Calculated properties

K2HN3C3O3 in Cmcm, No. 63, As substituting for C (site 2 of 2), 1 in 6 by B1WC => computed widest gap near the Fermi level 2.683 eV, computed gap between filled and empty levels 1.754 eV, net spin moment of the cell 1 μB, largest spin moment on one atom 0.196 μB [measured: undoped K2HN3C3O3 (Cmcm): optical gap 4.94 eV (UV absorption cut-off edge)]
Cr5Al(0 1 0) surface in Cmmm, No. 65, 12.1 Å film by BLYP (remark: doubtful) => net magnetic moment 0.40 μB per atom